GGA-PBEsol run on orthorhombic zinc germanium nitride (Pna2_1, #33), +4.5% biaxial strain in the (001) plane, other dimensions held finished: calculated smallest direct gap = 1.263 eV [experimental value: unstrained ZnGeN2 (Pna21): band gap 3.2 eV]
GFN1-xTB (tight binding) run on ordered MoS0.25Se1.75 (Cm, #8), at 1 GPa finished: calculated smallest direct gap = 1.135 eV
r²SCAN run on Si2GeO6 (C222), -2% biaxial strain in the (001) plane finished: calculated smallest direct gap = 5.360 eV
GGA-PBEsol run on hexagonal zinc sulfide, -0.5% uniaxial strain along [0001] finished: calculated smallest direct gap = 2.192 eV [experimental value: unstrained ZnS (2H, P63mc): band gap 3.91 eV (2 K, gap at Gamma)]
HSE06@PBE run on ordered Ga1.5Al0.5O3 (Cm, #8), +1.6% biaxial strain in the (001) plane finished: calculated smallest direct gap = 4.351 eV [experimental value: Ga1.5Al0.5O3 (alloy, monoclinic beta, C2/m): band gap 5.15 eV (film, XPS energy loss onset)]
PBE0 run on titanium dioxide (anatase), +1.2% biaxial strain in the (001) plane finished: calculated smallest direct gap = 4.579 eV [experimental value: unstrained TiO2 (anatase, I41/amd): smallest direct gap 3.5 eV]
HSE03 run on rocksalt cesium hydride finished: calculated smallest direct gap = 2.926 eV [experimental value: band gap 4.4 eV (at zero pressure)]
WC run on MgZn5O6 (P-3m1, #164), -2% uniaxial strain along [11-20] finished: calculated smallest direct gap = 1.506 eV
GGA-PBE run on Ga3Sc2AlPN5 (P3, #143) finished: calculated smallest direct gap = 2.377 eV
GGA-PBEsol run on Tl3AsSe2S (Cm, #8), +0.8% uniaxial strain along [001] finished: calculated smallest direct gap = 0.898 eV
r²SCAN+D3(BJ) run on MgZn2O3 (P3m1, #156) finished: calculated smallest direct gap = 1.831 eV [experimental value: MgZn2O3 (alloy, P63mc): band gap 3.99 eV (film, optical transmission)]
HSE06@PBE run on LiBPbO4 (I-4, #82) finished: calculated smallest direct gap = 2.983 eV